Calculations on Hg4Zn4S3Te5 (space group P3m1) with MACE-MPA-0 (machine-learned potential) yield a formation energy of -0.3 eV per atom.
Calculations on an ultrathin sheet of GeSe (isotropic in-plane strain of +1.5%) with PET-OMAD-S (machine-learned potential) yield a lowest Γ-point phonon frequency excluding acoustic modes (imaginary reported as negative) of 73.23 cm⁻¹.
Calculations on Pb2GaNbO6 (space group P4/mmm) with MACE-MPA-0 (machine-learned potential) yield a V/N of 13 Å³ per atom.
With HSE06@PBE, we obtain for Al2SeS (space group P-6m2) a calculated minimum direct band gap of 3.113 eV.
Calculations on Fe3Co2Ni (space group Cmmm) (-1.5% [010] uniaxial strain) with EAM (force field) (remark: doubtful: it relaxed to a cell whose proportions differ from the given one's by over 8%) yield a strain energy Es of 1.111 meV atom⁻¹ and a uniaxial stress (tension positive) of -2.033 GPa.
Calculations on In2AlN3 (space group I-4m2) with r2SCAN yield a stiffness matrix element C33 of 215.6 GPa, a stiffness matrix element C44 of 101.6 GPa, a Poisson's ratio (Hill) of 0.303, an empirically estimated Vickers hardness of 11.03 GPa, a longitudinal wave velocity of the polycrystalline aggregate of 6.545 km s⁻¹ and a transverse acoustic velocity vT in polycrystalline form of 3.478 km s⁻¹.
Calculations on zincblende GaAs (space group F-43m) with LDA yield a GH of 45.75 GPa, a Young's modulus (Voigt–Reuss–Hill average) of 113.9 GPa, a stiffness matrix element C11 of 116.7 GPa, a stiffness matrix element C12 of 53.36 GPa and a stiffness matrix element C44 of 58.54 GPa. When it is measured, the shear modulus is 47 GPa (polycrystal, 298 K), the Young's modulus is 119 GPa (single crystal), the C11 is 119 GPa (zincblende, 300 K, recommended value), the C12 is 53.72 GPa (single crystal, 300 K) and the C44 is 59.44 GPa (β-ZnS type, single crystal, 298 K).
With PBEsol, we obtain for rhombohedral Al4C3 (space group R-3m) (remark: without LO-TO splitting) a top zone-centre optical mode of 857 cm⁻¹. In the lab, Al4C3 (R-3m) shows a highest zone-centre phonon of 864.4 cm⁻¹ (powder, Raman).
With r2SCAN+SOC, we obtain for PtCu3Sn4 (space group P2/m) (biaxial ε∥ = +1%, (010) plane) a calculated energy band gap of 0.0 eV.
With PW91, we obtain for Co3Ag (space group Pmmm) (at the lattice parameters of Co3Pd) a calculated energy band gap of 0.0 eV.
With HSE06@PBE, we obtain for AsP (space group Cmc21) (remark: doubtful: the gap is so narrow that the bands may be crossed or inverted) a calculated minimum direct band gap of 0.153 eV. In experiments on AsP (alloy, Cmce), the band gap is 0.23 eV (FTIR absorption).
With PBE, we obtain for SrCo2Ge2 (space group I4/mmm) a V/N of 18 Å³ per atom.